Calculated properties

| formula | space group | case | theory | remark | result | lab value |
|---|---|---|---|---|---|---|
| GeInSbS$_{4}$ | No. 119 | - | MACE-MPA-0 (machine-learned potential) | - | frequency of the lowest Γ-point optical mode (negative values denote imaginary frequencies) -181.2 1/cm | - |
| LaNi$_{2}$B$_{2}$C | No. 139 | - | PBEsol | - | DOS within ~0.2 eV of E$_{F}$ 0.368 states/eV per atom; intraband plasma frequency ω$_{p}$ (isotropic average) 4.723 eV; unscreened plasma energy in the basal plane 5.061 eV; Drude plasma energy ħω_p along the c axis 3.962 eV; orientationally averaged ρλ figure of merit 11.69 10⁻¹⁶ Ω m²; basal-plane ρλ 9.828 10⁻¹⁶ Ω m² | - |
| CaCdCl4 | - | sheet, +3% uniaxial strain in its plane, at right angles to a shortest lattice vector | revPBE+D3 | - | EA 4.01 eV | - |
| CoAgCu | No. 44 | - | EAM (force field) | - | frequency of the lowest Γ-point optical mode (negative values denote imaginary frequencies) 126.7 1/cm | - |
| SnSi$_{2}$ | No. 119 | - | PBE | - | frequency of the lowest Γ-point optical mode (negative values denote imaginary frequencies) 65.59 1/cm | - |
| ScLuAl$_{2}$O$_{6}$ | No. 164 | - | PBE | - | orientationally averaged effective hole mass (harmonic average) 1.146 m_0 | - |
| YSc$_{2}$InN$_{4}$ | No. 10 | - | PBE | - | cell volume per atom 12.7 Å^3/atom | - |
| IrCoSi$_{2}$ | No. 4 | -2.4% uniaxial strain parallel to [001] | PBE | - | distance from Si to its farthest first-shell neighbor 2.940 Å; avg. transverse strain ε$_{T}$ 0.931 % | - |
| Co$_{6}$PtNi | No. 187 | +2% uniaxial strain parallel to [11$\bar{2}$0] | PET-OMat-S (machine-learned potential) | - | ΔE vs. the undeformed cell 3.201 meV per atom; longitudinal stress in uniaxial tension (+) or compression (−) 4.288 GPa | - |
| In$_{2}$NAs | No. 160 | +1.5% (11$\bar{2}$0) biaxial strain | PBE | doubtful | mean magnitude of the group velocity on the Fermi surface 3.598 10⁵ m/s | - |
| clinopyroxene CaFeSi$_{2}$O$_{6}$ | - | -1% (100) biaxial strain | PBEsol | - | net magnetic moment μ 0.40 μ_B/atom | - |
| rocksalt MgTe | - | +1% uniaxial strain parallel to [111] | PBE+D3(BJ) | - | ΔE vs. the undeformed cell 0.622 meV per atom; longitudinal stress in uniaxial tension (+) or compression (−) 0.797 GPa | - |
| BaPbHf$_{2}$O$_{6}$ | No. 123 | -4.5% (001) biaxial strain | PBE | - | theoretical band gap E$_{g}$ 3.28 eV | - |
| NbSi5C3Ge3 | P3m1 | - | PBEsol | - | theoretical band gap E$_{g}$ 0.00 eV | - |
| SrAl$_{2}$B$_{2}$O$_{7}$ | No. 155 | - | rSCAN | - | cell volume per atom 14.0 Å^3/atom | volume = 13.84 Å³/atom (diffraction) |
| YPaO$_{4}$ | No. 141 | +3% (001) biaxial strain | r²SCAN | - | frequency of the lowest Γ-point optical mode (negative values denote imaginary frequencies) 123.1 1/cm; average high-frequency dielectric constant 5.035; static refractive index n(0) averaged over directions 2.244; birefringence (n$_{e}$ − n$_{o}$) 0.009 | - |